At the PET-OMat-S (machine-learned potential) level, AuBi₂Ni [P3̄m1] shows a volume per atom of 23.1 A^3/atom.
According to PBE0, As₃Ga₃InSb [P3m1] has a volume per atom of 25.7 A^3/atom.
At the SevenNet-l3i5 (machine-learned potential) level, Ag₂Ba₂S₂Se [C2/m] ((001) in-plane biaxial strain of +3%) shows a volume per atom of 30.1 A^3/atom.
According to DFT-PBEsol, magnesium sulfate [I4̄] has a volume per atom of 17.3 A^3/atom. When MgSO4 (Pnma) is measured, the volume is 11.39 Å³/atom (300 K, diffraction).
At the HSEsol level, alpha-NiS [P63/mmc] shows a volume per atom of 12.6 A^3/atom. Measurements on it find a volume of 13.60 Å³/atom (diffraction).
At the optB88-vdW level, Co₄MoZr [F4̄3m] shows a volume per atom of 12.7 A^3/atom.
According to DFT-r2SCAN, BaF₅La [C2/c] has a volume per atom of 16.5 A^3/atom.
At the PET-OMat-S (machine-learned potential) level, AlBN₂ [R3m] (ε_[0001] = +1.5%, uniaxial) shows a volume per atom of 8.4 A^3/atom.